First-principles data

Compound & Space group & Case & Theory & Remark & Result & expt. \\
\hline
monoclinic Zn$_{2}$Cd$_{3}$Se$_{4}$Te & Cm & - & Stillinger-Weber (force field) & - & Voigt–Reuss–Hill shear modulus 29.33 GPa; isotropic Young's modulus in the Voigt–Reuss–Hill (VRH) scheme 75.23 GPa; largest normal-mode wavenumber at the simulation cell's Brillouin-zone center 306.1 cm^-1; ν$_{VRH}$ 0.282; polycrystalline longitudinal elastic wave velocity v$_{l}$ 4.137 km/s; S-wave velocity of the polycrystalline material 2.278 km/s & - \\
tetragonal PbNa$_{2}$GeTe$_{4}$ & I-42m & - & GGA-PBEsol & - & B$_{0}$ 24 GPa & - \\
hexagonal intermetallic TiMg$_{2}$ & P6/mmm & - & DFT-LDA & - & atomic volume 18.9 Å³/atom & - \\
tetragonal intermetallic RuAl$_{2}$ & I4/mmm & +1.5% uniaxial deformation along [001] & rSCAN & - & theoretical band gap 0.00 eV & unstrained RuAl2 (Fddd): band gap 0.3 eV (polycrystal, 95% dense, Arrhenius fit of resistivity above 500 K) \\
monoclinic CdAg$_{2}$SiSeTe$_{3}$ & Cm & -2.4% biaxial strain parallel to (100) & PET-OMat-S (machine-learned potential) & - & atomic volume 30.0 Å³/atom & - \\
trigonal intermetallic Hg$_{2}$PtCu$_{3}$ & P-3m1 & - & PET-OMat-S (machine-learned potential) & - & B$_{0}$ 123 GPa & - \\
Zn8SeTe7 & P3m1 & - & Stillinger-Weber (force field) & - & Voigt–Reuss–Hill shear modulus 22.29 GPa; isotropic Young's modulus in the Voigt–Reuss–Hill (VRH) scheme 59.08 GPa; elastic constant C$_{11}$ 86.47 GPa; elastic constant C$_{12}$ 42.72 GPa; elastic constant C$_{13}$ 39.34 GPa; elastic constant C$_{33}$ 91.59 GPa & - \\
tetragonal Al$_{5}$P$_{2}$As$_{2}$Sb & I-4m2 & - & GGA-PBEsol & doubtful & directional harmonic mean hole mass ⟨1/m$_{h}$*⟩⁻¹ 0.397 m_0 & - \\
tetragonal intermetallic NbPt$_{2}$ & I4/mmm & - & r2SCAN+SOC & - & atomic volume 16.2 Å³/atom & NbPt2 (Immm): volume 15.60 Å³/atom (diffraction) \\
trigonal SnVS$_{2}$Se$_{2}$ & P-3m1 & - & rVV10 & - & electronic DOS in a window of about ±0.2 eV centered on the Fermi energy 0.320 states/eV per atom; spin polarization P close to the Fermi level 80.60 %; largest local magnetic moment (spin contribution) 1.211 μB & - \\
cubic copper niobium fluoride (CuNbF$_{6}$) & Fm-3m & - & GGA-PBEsol & doubtful & directional harmonic mean hole mass ⟨1/m$_{h}$*⟩⁻¹ 2.500 m_0 & - \\
orthorhombic intermetallic Hf$_{4}$PtZn & Cmmm & - & HSE06 hybrid DFT & without LO-TO splitting & highest phonon wavenumber at q = 0 (without LO–TO splitting) 180 cm^-1 & - \\